Calculated properties

Li2ZnSiS2Te2 (space group C2, #5) by r²SCAN+SOC => volume 23 Å³/atom
Zn4SSeTe2 (space group R3m, #160) by LDA => volume 24 Å³/atom
Cu2CdSnSTe3 (space group Cm, #8) by MACE-MPA-0 (machine-learned potential) => volume 29 Å³/atom
MgTl2SiTe4 (space group I-42m, #121), +1.5% uniaxial strain along [100] by PET-OMat-S (machine-learned potential) => volume 33 Å³/atom
V3Cu2 (space group I4/mmm, #139), at 6 GPa by vdW-DF3-opt1 => volume 12 Å³/atom
Y2CuGa (space group P4/mmm, #123) by MACE-MPA-0 (machine-learned potential) => volume 22 Å³/atom
β-molybdenum monoboride, +0.5% biaxial strain in the (010) plane by OFR2 => volume 10 Å³/atom [experiment: unstrained MoB (I41/amd): volume = 10.23 Å³/atom (diffraction)]
MoPt2-type WPt2, -2.25% uniaxial strain along [100] by PET-OMAD-S (machine-learned potential) => volume 15 Å³/atom
Cu2O (space group Pn-3m) by rigid-ion Morse (force field) => volume 13 Å³/atom [experiment: volume = 12.97 Å³/atom (diffraction)]
Cd2SSe (space group P3m1, #156) by PET-MAD-S 1.6 (machine-learned potential) => volume 27 Å³/atom
Ti3Cu (space group I4/mmm, #139) by PET-MAD-S 1.6 (machine-learned potential) => volume 16 Å³/atom [experiment: Ti3Cu (P4/mmm): volume = 15.53 Å³/atom (diffraction)]
anti-NiAs-type rhodium monoboride by MS-PBEl => volume 10 Å³/atom